First-principles data

AgCuZnSnTe4 in I-4 by r²SCAN+rVV10 → atomic volume 30 Å^3/atom
ZrGe₂O₆ in P3̄1m by r²SCAN → atomic volume 10 Å^3/atom
BeHCl in Immm by r²SCAN+rVV10 → atomic volume 17 Å^3/atom
Pr₂CF₂ in P3̄m1 by HSE06+D3 → atomic volume 17 Å^3/atom
SmCoIn₅ intermetallic in P4/mmm by r²SCAN → atomic volume 22 Å^3/atom
NH₄Cu₄(PO₃F)₄Cl in P4/nmm by r²SCAN+U+rVV10 → atomic volume 12 Å^3/atom [observed: volume = 11.93 Å³/atom (120 K, diffraction)]
HfTi₂Al₅ intermetallic in I4/mmm by r²SCAN → atomic volume 16 Å^3/atom
Hf₃GeO₈ in I4̄2m by r²SCAN+rVV10 → atomic volume 11 Å^3/atom
strontium molybdenum oxide Sr₃MoO₆ in R3̄ by HSE → atomic volume 16 Å^3/atom
YCo2Si2 in I4/mmm by r²SCAN+rVV10 → atomic volume 14 Å^3/atom
barium indium oxide Ba₄In₆O₁₃ in Iba2 by r²SCAN → atomic volume 16 Å^3/atom [observed: volume = 15.51 Å³/atom (diffraction)]
yttrium mercury oxide Y₂HgO₄ in P3̄m1 by r²SCAN → atomic volume 16 Å^3/atom
Zn₂GeSe₄ in I4̄ by r²SCAN → atomic volume 24 Å^3/atom
antiperovskite Er₃AlC by r²SCAN → atomic volume 22 Å^3/atom
YZrPd₆ intermetallic in P4/mmm by r²SCAN → atomic volume 17 Å^3/atom
NaCl-type tin antimonide by r²SCAN+rVV10 → atomic volume 28 Å^3/atom [observed: volume = 28.79 Å³/atom (diffraction)]